| Formula | Symmetry | System | measured | Theory | Remark | Result |
|---|---|---|---|---|---|---|
| ZnTlAlSe3Te | P1 | -1.5% biaxial strain in the (001) plane, other dimensions held | - | HSE06 | - | lowest Γ-point phonon frequency excluding acoustic modes (imaginary reported as negative) 57.43 cm⁻¹ |
| HfMoSn2S8 | C2/m | +1.5% biaxial strain in the (010) plane | - | HSE06 | - | volume per atom 23.6 Å^3/atom |
| geversite (PtSb2) | - | -2.25% biaxial strain in the (001) plane | unstrained PtSb2 (Pa-3): volume 22.28 Å³/atom (diffraction) | rev-vdW-DF2 | - | volume per atom 22.4 Å^3/atom |
| AgF3 | P6322 | - | - | r2SCAN | - | volume per atom 13.6 Å^3/atom |
| HfNi5 | Cmmm | +1.5% biaxial strain in the (100) plane | - | PBEsol | doubtful: the average over energy may be far from the value at the Fermi level itself, and can even change the other way | N(E) within ~0.2 eV of E_F 1.035 states/eV per atom |
| Cs2MoOF5 | I4mm | - | - | PBEsol | - | lowest Γ-point phonon frequency excluding acoustic modes (imaginary reported as negative) 40.32 cm⁻¹ |
| VTlF3 | Pm-3m | - | - | TPSSh | - | magnetization M 0.00 μB/atom |
| LaCu4 | I4/mmm | - | - | r2SCAN+D4+SOC | doubtful: it includes the strain energy of another functional's geometry | E_f -0.02 eV per atom |